Calculated properties

Q: What does DFT (PBEsol) give for Na4TiP2O9 (Cmme)?
A: The cell volume per atom is 13 Å³/atom.

Q: What does LAK give for cubic CsPbBr3 (Pm-3m, no. 221) (+1.5% biaxial strain in the (001) plane, other dimensions held)?
A: The hole effective mass mh* harmonically averaged over directions is 0.233 mₑ and the ⟨σ∥⟩ (tension positive) is 0.794 GPa.
Experimentally, unstrained CsPbBr3 (Pnma) has a hole mass of 0.24 m_e (single crystal, angle-resolved photoelectron spectroscopy).

Q: What does DFT (PBEsol) give for Cu2InAlSe4 (P-3m1, no. 164) (remark: without LO-TO splitting)?
A: The highest phonon wavenumber at q = 0 (without LO–TO splitting) is 351 cm⁻¹.

Q: What does HSE06 hybrid DFT give for SiWO5 (I4mm, no. 107) (at 9 GPa)?
A: The theoretical minimum direct band gap is 3.264 eV.

Task: estimate the SevenNet-0 (machine-learned potential) result for MgCd2ZnSe4 (R3m).
Answer: cell volume per atom 28 Å³/atom

Task: estimate the DFT (PBE) result for Pb2SSe (P3m1).
Answer: electron effective mass m* 0.30 mₑ

Task: estimate the AM05 result for CsCl-type MgPd (Pm-3m) (+3% uniaxial strain along [001], other dimensions held).
Answer: softest optical mode frequency at q = 0 (negative if unstable) 235.7 cm⁻¹

Q: What does SevenNet-0 (machine-learned potential) give for a 2D sheet of ordered In0.5Ga0.5Se?
A: The average two-dimensional elastic modulus E2D is 40.35 N/m.

Task: estimate the DFT (PBE) result for ordered MgS0.5Se0.5 (R-3m, no. 166).
Answer: unit-cell parameter a 3.793 Å, unit-cell parameter c 18.59 Å, ρ 3.432 g cm⁻³ and avg. NN distance rNN 2.665 Å

Q: What does PET-OMAD-S+D3(BJ) (machine-learned potential) give for In4SbAs2P (P-42m, no. 111)?
A: The softest optical mode frequency at q = 0 (negative if unstable) is 42.91 cm⁻¹.

Q: What does PET-OMat-S (machine-learned potential) give for ZrCoH2 (Cmmm, no. 65) (remark: without LO-TO splitting)?
A: The highest phonon wavenumber at q = 0 (without LO–TO splitting) is 1380 cm⁻¹.

Q: What does DFT (PBE) give for CsCrP2Se7 (C2, no. 5)?
A: The formation enthalpy is -0.4 eV/atom.

Q: What does DFT (PBEsol) give for LaAgZnAs2 (P3m1, no. 156) (+1.8% shear strain between [1-100] and [0001])?
A: The avg. NN distance rNN is 2.663 Å, the d_min(As–first shell) is 2.576 Å and the d_max from As to its first coordination shell is 2.671 Å.

Task: estimate the PBE+U result for Gd3Fe3Pb4 (I-43d).
Answer: formation enthalpy 0.0 eV/atom

Task: estimate the PET-OMAD-S (machine-learned potential) result for Pt2Bi3Sb (P21, no. 4).
Answer: cell volume per atom 25 Å³/atom

Q: What does DFT (PBE) give for In6GaSb7 (R3m, no. 160) (+1.6% biaxial strain in the (0001) plane) (remark: doubtful)?
A: The DOS within ~0.4 eV of EF is 0.066 states/eV per atom.

Q: What does PBE0@PBE give for CsCdF2I (Pmmm, no. 47) (-1% biaxial strain in the (001) plane)?
A: The theoretical minimum direct band gap is 4.016 eV.

Task: estimate the DFT (PBEsol) result for LiAgCO3 (Cc, no. 9).
Answer: unit-cell parameter a 9.041 Å, b 5.260 Å, unit-cell parameter c 6.158 Å, ρ 4.374 g cm⁻³, avg. NN distance rNN 1.553 Å and lattice parameter β (conventional cell) 115.0 deg

Task: estimate the r2SCAN meta-GGA result for ordered Si0.5Ge0.5 (Ama2, no. 40) (+0.8% uniaxial strain along [100]).
Answer: unit-cell parameter a 3.956 Å, b 11.06 Å, unit-cell parameter c 7.843 Å, ρ 3.900 g cm⁻³, avg. NN distance rNN 2.381 Å and d_min(Si–first shell) 2.365 Å

Task: estimate the r²SCAN+rVV10 result for ZrPCl (P3m1, no. 156) (+2.4% biaxial strain in the (0001) plane, other dimensions held).
Answer: theoretical VBM–CBM gap 2.1 eV

Task: estimate the DFT (PBEsol) result for fluorite-type PtIn2 (-1% biaxial strain in the (001) plane).
Answer: DOS within ~0.2 eV of EF 0.378 states/eV per atom, average Fermi velocity 11.38 10⁵ m/s, elastic strain energy 1.649 meV per atom and ⟨σ∥⟩ (tension positive) -1.252 GPa

Q: What does DFT (PBEsol) give for IrNi5Cu2Al8 (Cmmm, no. 65) (+1.2% uniaxial strain along [100])?
A: The theoretical VBM–CBM gap is 0.0 eV.

Q: What does DFT (PBEsol) give for Pb2ZrSnO6 (Pmm2, no. 25)?
A: The formation enthalpy is -2.0 eV/atom.

Task: estimate the r2SCAN meta-GGA result for CeRu2Si2 (I4/mmm, no. 139) (-1.5% biaxial strain in the (001) plane, other dimensions held).
Answer: theoretical VBM–CBM gap 0.0 eV
Measurements on unstrained CeRu2Si2 (tetragonal, I4/mmm) find a band gap of 0 eV (a metal, no gap).

Q: What does PET-OMat-S (machine-learned potential) give for Pb3SiC2 (P3m1, no. 156) (remark: doubtful: it includes the strain energy of another functional's geometry)?
A: The formation enthalpy is 0.8 eV/atom.

Task: estimate the PW91 result for In2Al4PAs5 (Cm, no. 8).
Answer: cell volume per atom 25 Å³/atom

Task: estimate the SevenNet-0 (machine-learned potential) result for ordered Hf0.5Zr0.5O2 (Pban, no. 50).
Answer: total energy with respect to the P4/nbm structure -16.42 meV per atom

Q: What does PBE+D3(BJ) give for V2Mo2O11 (R-3m, no. 166)?
A: The unit-cell parameter a is 5.429 Å, the unit-cell parameter c is 24.84 Å, the ρ is 3.691 g cm⁻³ and the avg. NN distance rNN is 1.774 Å.

Q: What does DFT (PBE) give for CdZnPt2F12 (P-1, no. 2) (-4.5% biaxial strain in the (001) plane) (remark: doubtful)?
A: The electron effective mass m* is 2.51 mₑ.

Q: What does r2SCAN meta-GGA give for TaC (P63mc, no. 186)?
A: The DOS within ~0.2 eV of EF is 0.347 states/eV per atom.

Task: estimate the DFT (PBE) result for ordered Mg0.5Zn0.5O (R-3m, no. 166) (+2% biaxial strain in the (0001) plane, other dimensions held).
Answer: electron effective mass m* 0.24 mₑ

Q: What does PBE+D3(BJ) give for PbSiP2 (P3m1, no. 156)?
A: The formation enthalpy is 0.1 eV/atom.